First-principles data

| crystal | symmetry | case | functional | remark | result | observed |
|---|---|---|---|---|---|---|
| alpha-BaZr(PO4)2 | C2/m | - | r2SCAN+rVV10 | - | bulk modulus B 61 GPa | - |
| ZnAlBS4 | I-4 | (101) surface | r2SCAN+rVV10 | may be polar | surface energy σ 0.78 J m-2 | - |
| Sc$_3$Rh$_2$Ga$_9$ | Immm | - | r2SCAN, from the optical spectrum | - | ħω_p (Drude) 3.11 eV | - |
| MgZr$_2$O$_5$ | Cmcm | - | Boltzmann equation in r2SCAN | - | coherence fraction κ$_C$/(κ$_P$ + κ$_C$) at 600 K from r2SCAN BTE calculations 14.83 %; κ$_L$ anisotropy (max/min) at 600 K from the r²SCAN phonon BTE 1.27; lowest directional κ$_L$ at 600 K (r2SCAN, phonon BTE) 4.01 W/mK; mean relative spectral width of the phonon modes at 600 K from Boltzmann transport theory at the r²SCAN level 6.23 %; lattice thermal conductivity (κ$_{xx}$ + κ$_{yy}$ + κ$_{zz}$)/3 at 600 K in r2SCAN 4.64 W/mK | - |
| molybdenum triboride(11$\bar{2}$3) slab | R$\bar{3}$m | - | r²SCAN | - | surface energy σ 2.76 J m-2 | - |
| AgCd$_2$AlS$_4$ | I$\bar{4}$ | - | Boltzmann equation in r2SCAN | - | coherence fraction κ$_C$/(κ$_P$ + κ$_C$) at 300 K from r2SCAN BTE calculations 6.09 %; κ$_L$ anisotropy (max/min) at 300 K from the r²SCAN phonon BTE 1.18; lowest directional κ$_L$ at 300 K (r2SCAN, phonon BTE) 1.56 W/mK; mean relative spectral width of the phonon modes at 300 K from Boltzmann transport theory at the r²SCAN level 3.01 %; mean κ$_{lat}$ at T = 300 K obtained by solving the phonon Boltzmann equation with r2SCAN force constants 1.75 W/mK | - |
| huntite-type lanthanum iron borate | - | - | r2SCAN+U | - | atomic volume 10.3 A^3/atom | volume = 10.09 Å³/atom (diffraction) |
| In$_2$BiP | I$\bar{4}$2d | - | Meep, on r2SCAN+rVV10 | - | extinction ratio of the wire grid at 193 nm 12.2 dB; TM transmittance of the wire-grid polarizer at 193 nm 28 % | - |
| Ni$_4$FeS$_4$ | P4mm | - | r²SCAN | - | atomic volume 15.3 A^3/atom | - |
| Ca2BN | P21/c | temperature: 300 | HSE | - | relative contribution of four-phonon processes to the scattering of heat-carrying modes at 300 K, from the Boltzmann transport equation with HSE06 4.0 %; HSE06 BTE mean free path Λ$_{50}$ at 50% thermal conductivity accumulation at 300 K 22.5 nm | - |
| lutetium oxide | Ia$\bar{3}$ | - | r²SCAN | - | κ$_L$ along a at 300 K (BTE, r2SCAN) 13.79 W/mK; BTE-calculated b-direction phonon thermal conductivity κ$_{ph}$ at 300 K in r2SCAN 13.79 W/mK; lattice thermal conductivity along the c axis at 300 K (BTE, r2SCAN) 13.79 W/mK; MFP below which phonons contribute 50% of κ$_{lat}$ at 300 K (r²SCAN, BTE) 158.1 nm; mean κ$_{lat}$ at 300 K with no phonon–isotope scattering (r2SCAN phonon BTE) 13.85 W/mK; relative weight of four-phonon processes in the scattering of heat-conducting phonons at 300 K (r2SCAN Boltzmann transport) 2.4 % | thermal conductivity = 12.5 W/(m K) (cubic), thermal conductivity = 12.6 W/(m K) (single crystal, undoped) |
| NiPt$_5$ | Cmmm | - | r²SCAN | - | largest local moment 1.23 μB; saturation magnetization 0.29 T; magnitude of the spin polarization at the Fermi level 14 %; energy change from FM to the most stable non-FM ordering 6 meV per magnetic atom | - |
| orthorhombic CaTiO3 | Pnma | - | r2SCAN+rVV10 | - | E$_{form}$ -3.53 eV per atom | formation enthalpy = -1661 kJ/mol (298 K, Kubaschewski's thermochemical tables) |
| CoTi$_3$Se$_6$ | R$\bar{3}$ | - | r²SCAN | - | volume-normalized absorption cross-section of a small spherical particle in water, averaged over λ = 400–700 nm 13.9 μm² per μm³ | - |
| YPdGa2 | Cmcm | - | linear response in r2SCAN | - | λ$_{ep}$ (r2SCAN) 0.37 | - |
| Nb$_4$SiTe$_4$ | Pbam | - | r2SCAN, intrinsic part, bands filled at 300 K | - | σ$_{SH}$ (r2SCAN, spin ∥ spin current) 54 ħ/e S/cm; σ$_{SH}$ (r2SCAN) -5 ħ/e S/cm | - |
| ordered Ge$_{0.75}$Si$_{0.25}$Te | R3m | - | HSE | - | calculated E$_g$ 0.43 eV | - |
| platinum digermanide | Pnnm | - | LDA | - | E$_{form}$ -0.39 eV per atom | - |
| Sr2CaWO6 | P21/c | (10-2) surface | r²SCAN | - | surface energy σ 1.20 J m-2 | - |
| ordered CuGaSe$_{0.5}$S$_{1.5}$ | C2 | temperature: 900, bands: hse06, carriers: holes, doping: 19 | phonons at Γ and the response to a field (r2SCAN) | - | DC dielectric constant specified in the AMSET settings 10.2; effective polar-optical-phonon (POP) energy 38 meV | - |
| BaMnTe2 | Pnma | (001) surface | r2SCAN+rVV10 | - | surface energy σ 0.51 J m-2 | - |
| MgIr$_2$Si$_2$(001) slab | I4/mmm | - | r²SCAN | - | surface energy σ 1.18 J m-2 | - |
| Mg5Sn2 | P42/mnm | - | r2SCAN+rVV10 | - | shear modulus of elasticity 15 GPa; modulus of elasticity 40 GPa | - |
| Ba$_2$Zn$_3$In$_5$(120) slab | Ibam | - | r²SCAN | - | surface energy σ 0.68 J m-2 | - |
| zinc-blende CdTe | F-43m | - | QSGW with the vertex | - | fundamental gap from vertex-corrected quasiparticle self-consistent GW 1.88 eV; lowest direct QP bandgap (QSGW incl. vertex correction) 1.88 eV | band gap = 1.56 eV (zincblende, 300 K), band gap = 1.44 eV (β, 300 K) |
| Sr$_6$LaMn(BO$_3$)$_6$ | P$\bar{1}$ | - | r2SCAN+U | - | atomic volume 12.7 A^3/atom | - |
| PbSiO$_4$ | I$\bar{4}$ | - | r²SCAN | - | mass per unit volume 4.63 g/cm³; decomposition energy (negative if stable) 223 meV per atom; cohesive energy E$_c$ 4.91 eV per atom | - |
| Pt$_7$In | Fm$\bar{3}$m | - | linear response in r2SCAN | - | electron-phonon mass enhancement parameter λ 0.46 | - |
| K8As2Te | R-3m | - | r2SCAN+rVV10 | - | bulk modulus B 15 GPa | - |
| La$_4$Pt$_3$Te | Cmcm | - | r2SCAN+rVV10, with independent particles | - | extinction coefficient κ of the film at a wavelength of 365 nm 2.16; index of refraction of the film at 365 nm 2.74 | - |
| Sr$_3$Zn$_3$Al | C2/m | - | r²SCAN | - | bulk modulus B 31 GPa | - |
| CaZn$_7$O$_8$(10$\bar{1}$0) slab | P3m1 | - | r²SCAN | - | surface energy σ 0.94 J m-2 | - |